First-principles data

DFT-r2SCAN gives SrAgCuSi₂ (F222, #22) a mean atomic volume of 18.8 Å3/atom.

N12 predicts that IrIn₂ (Fm3̄m, #225) has a mean atomic volume of 21.1 Å3/atom.

DFT-PBEsol predicts that MgCu (Cmcm, #63) has a mean atomic volume of 15.7 Å3/atom.

DFT-r2SCAN predicts that GdScO₂ (R3̄m, #166) (at 12 GPa) has a mean atomic volume of 15.9 Å3/atom.

DFT-HSE06 gives β-elemental tin (I4₁/amd, #141) (+0.8% biaxial strain in the (100) plane) a mean atomic volume of 27.5 Å3/atom. In the lab, unstrained Sn (I41/amd) shows a volume of 27.05 Å³/atom (diffraction).

MACE-MPA-0+D3(BJ) (machine-learned potential) gives cubic perovskite strontium metasilicate (+1.5% uniaxial strain along [110]) a mean atomic volume of 10.0 Å3/atom. As measured, unstrained SrSiO3 (C2/c) has a volume of 14.87 Å³/atom (293 K, diffraction).

MACE-MPA-0 (machine-learned potential) gives Mg₃Nb₂O₈ (C2/m, #12) (-3% uniaxial strain along [001]) a mean atomic volume of 12.2 Å3/atom.

DFT-PBEsol predicts that Al3PAs2 (P3m1) (at 3 GPa) has a mean atomic volume of 21.3 Å3/atom.

DFT (LDA) gives CdZrN2 (R-3m) a mean atomic volume of 12.4 Å3/atom.

DFT (LDA) gives CuSiAsS (R3m) a mean atomic volume of 18.5 Å3/atom.

DFT-r2SCAN gives WV2Si6 (C222) a mean atomic volume of 12.8 Å3/atom.

DFT-r2SCAN gives Pt₅InGa (P4/mmm, #123) a mean atomic volume of 16.4 Å3/atom.

DFT-HSE06 predicts that yttrium sulfofluoride (YSF) (P4/nmm, #129) has a mean atomic volume of 19.3 Å3/atom. In experiments on YSF (P63/mmc), the volume is 19.75 Å³/atom (diffraction).

HISS gives CuNiSn₄ (R3̄m, #166) a mean atomic volume of 20.8 Å3/atom.

DFT-PBEsol gives Zn₂Sn₃O₈ (C2/m, #12) a mean atomic volume of 12.4 Å3/atom.

TPSSh predicts that cubic cuprous nitride has a mean atomic volume of 13.8 Å3/atom. As measured, it has a volume of 13.87 Å³/atom (diffraction).

DFT-PBEsol predicts that HfNb₃V₂N₆ (P3m1, #156) has a mean atomic volume of 9.9 Å3/atom.

DFT-r2SCAN gives In₃Al (Cmmm, #65) a mean atomic volume of 24.0 Å3/atom.

PET-OMAD-S (machine-learned potential) predicts that InAl₂P₂As (I4̄m2, #119) (-1.2% uniaxial strain along [110]) has a mean atomic volume of 22.7 Å3/atom.

rev-vdW-DF2 predicts that Sn₃S₂SeTe₃ (R3, #146) (remark: doubtful: it relaxed to a cell whose proportions differ from the given one's by over 8%) has a mean atomic volume of 28.1 Å3/atom.

r2SCAN+SOC predicts that Mg2Y2Au2AgZn (P-4m2) has a mean atomic volume of 20.3 Å3/atom.

rev-vdW-DF2 gives Sc2BiTe (C2/m) a mean atomic volume of 26.4 Å3/atom.

SCAN+rVV10 gives zirconium(IV) selenide (ZrSe₂) (R3̄m, #166) a mean atomic volume of 26.5 Å3/atom.

DFT-r2SCAN predicts that beryllium telluride (BeTe) (P4₂/mnm, #136) (at 2 GPa) has a mean atomic volume of 23.0 Å3/atom.

DFT-PBEsol gives Cs₃K₂AuSb₂ (R3̄m, #166) a mean atomic volume of 39.6 Å3/atom.

PET-MAD-S 1.6 (machine-learned potential) predicts that Cd₃AlGa₂Sb₃Te₃ (Cm, #8) has a mean atomic volume of 32.0 Å3/atom.

DFT-r2SCAN predicts that Y₂VBiO₈ (I4̄m2, #119) has a mean atomic volume of 14.5 Å3/atom.

DFT (LDA) predicts that TiSiC₂ (R3m, #160) (+1% biaxial strain in the (0001) plane) has a mean atomic volume of 11.4 Å3/atom.

r2SCAN+rVV10 predicts that TaV₂MoO₆ (R3, #146) (at 2.5 GPa) (remark: doubtful) has a mean atomic volume of 10.8 Å3/atom.

DFT-PBEsol predicts that Ga₂Se₂Te (I4₁md, #109) (-0.5% uniaxial strain along [001]) has a mean atomic volume of 28.1 Å3/atom. When unstrained Ga2Se2Te (I41md) is measured, the volume is 28.26 Å³/atom (diffraction).

DFT (LDA) gives Rb₂ClBr (P4/mmm, #123) a mean atomic volume of 34.9 Å3/atom.

PET-OMat-S (machine-learned potential) predicts that LaAu₂In₂ (I4/mmm, #139) has a mean atomic volume of 24.6 Å3/atom.